tetragonal strontium hydride iodide (SrHI) [P4/nmm, #129], sheet, layer number N = 1; DFT (LDA); calculated direct band gap: 3.953 eV
tetragonal Ba4CaF10 [I4/m, #87]; HISS+SOC; calculated direct band gap: 9.766 eV
In2O3 [Pbcn], (010) surface, 8.3 Å film; HSE06@PBE; calculated direct band gap: 1.646 eV [experiment: bulk In2O3 (Ia-3): band gap 2.95 eV (ceramic, diffuse reflectance)]
hexagonal RbZnP [P6_3/mmc, #194], (11-20) face, film thickness 10.1 Å; DFT-PBEsol; calculated direct band gap: 1.183 eV
monoclinic PbGeI4 [C2/m, #12], sheet, 2L; HISS+SOC; calculated direct band gap: 2.692 eV
Zn2NBr [Pna21], (100) surface, 9.3 Å film; HISS+SOC; calculated direct band gap: 3.465 eV [experiment: bulk Zn2NBr (Pna21): band gap 3.28 eV]
rhombohedral zinc(II) oxide (ZnO) [R3m, #160]; DFT (LDA); calculated direct band gap: 0.923 eV [experiment: ZnO (wurtzite, P63mc): band gap 3.4 eV (300 K)]
trigonal KNaTeBr6 [P312, #149], (11-20) face, film thickness 14.7 Å; DFT-PBEsol; calculated direct band gap: 1.366 eV
MgZnO2 [Pmma], (100) surface, 19.1 Å film; DFT-r2SCAN; calculated direct band gap: 3.131 eV [experiment: MgZnO2 (alloy, P63mc): band gap 4.5 eV (film)]
hexagonal barium monoxide (BaO) [P6_3/mmc, #194], (10-10) face, film thickness 7.8 Å; DFT-HSE06; calculated direct band gap: 2.749 eV [experiment: bulk BaO (NaCl type, Fm-3m): smallest direct gap 3.98 eV (single crystal, 2 K, direct gap at X point)]
cubic ZrAuGa [F-43m, #216], (110) face, film thickness 4.4 Å; DFT-HSE06; calculated direct band gap: 0.323 eV
Ba2Au2Sn [Immm], (100) surface, 4.8 Å film; r²SCAN+D3(BJ) (remark: doubtful: the gap is so narrow that the bands may be crossed or inverted); calculated direct band gap: 0.221 eV
orthorhombic K3NbSe2Te2 [Fmm2, #42], (110) face, film thickness 16.2 Å; DFT-HSE06; calculated direct band gap: 2.115 eV
Ga2AlP3 [Cc], (010) surface, 5.8 Å film; GW (G₀W₀@PBEsol); calculated direct band gap: 1.782 eV
orthorhombic SrMgGe [Pnma, #62]; OFR2; calculated direct band gap: 0.239 eV
orthorhombic La4SSe5 [Immm, #71]; DFT-PBEsol; calculated direct band gap: 0.583 eV
rhombohedral VTe2H [R3m, #160]; HSE06+D3; calculated direct band gap: 1.768 eV
Ag2SnSe3, (010) film, approximately 13 Å thick, {110} in cubic notation, with tellurium replacing the outermost selenium; DFT-HSE06 (remark: doubtful); calculated direct band gap: 0.221 eV
monoclinic Al5As3Sb2 [Cm, #8]; DFT-HSE06; calculated direct band gap: 1.870 eV
BaAuBiSe3 [P21/m], (010) surface, 8.5 Å film; DFT-r2SCAN (remark: doubtful: the cells may differ in a second way, such as a distortion that only some of them made, so their differences needn't come from the stated change); calculated direct band gap: 1.565 eV
hexagonal CsY2TlSe4 [P-6m2, #187], (11-20) face, film thickness 8.3 Å; HSEsol; calculated direct band gap: 2.830 eV
tetragonal RaPo3 [P4/mbm, #127], (100) face, film thickness 4.1 Å; BEEF-vdW; calculated direct band gap: 0.758 eV
hexagonal LaH3O3, (0001) face, film thickness 3.8 Å; DFT-HSE06; calculated direct band gap: 5.942 eV
ULa2O6 [P-3m1], (11-20) surface, 5.9 Å film; DFT-HSE06; calculated direct band gap: 3.630 eV